Computed values

## Ti4CoCu8Al3 (P4/mmm), +0.8% biaxial strain in the (001) plane
DFT (PBEsol) results
mean atomic volume: 13.2 Å3/atom

## trirutile Ta$_2$VO$_6$, +2% (100) biaxial strain
mBEEF results
remark: not the ground state
net spin moment: 0.33 μ_B/atom

## La$_3$LuNi$_4$Sn$_2$ (Amm2)
DFT (r2SCAN) results
mean atomic volume: 21.5 Å3/atom

## Rh3CoCu6Al2 (Cm)
DFT (r2SCAN) results
density: 8.907 g/cc
average nearest-neighbor distance: 2.496 Å
lattice parameter along the a axis: 13.15 Å
lattice parameter b: 3.858 Å
c-axis lattice parameter: 6.876 Å
interaxial angle β in the conventional cell: 120.9 °

## SrAg$_2$GeS$_4$ (Pmn2$_1$), -1.5% (100) biaxial strain
DFT (r2SCAN) results
mean atomic volume: 23.6 Å3/atom

## In$_2$GaAlSb$_4$ (Amm2), -0.5% (001) biaxial strain
MACE-MPA-0 (machine-learned potential) results
lowest zone-center optical phonon frequency (negative if imaginary): 36.04 cm⁻¹

## Ba$_2$MgZnN (P4/mmm)
DFT (r2SCAN) results
near-Fermi-level density of states (DOS, window half-width ≈ 0.2 eV): 0.648 states/eV per atom
polycrystalline shear modulus in the Voigt-Reuss-Hill approximation: 22.74 GPa
E$_{Hill}$: 56.94 GPa
C$_{11}$: 69.88 GPa
C$_{12}$: 16.70 GPa
C$_{13}$: 20.05 GPa

## Xe (Im$\bar{3}$m)
revPBE0 results
calculated electronic band gap: 8.35 eV
measured: Xe (Fm-3m): band gap = 9.3 eV (exciton series limit in absorption and reflection)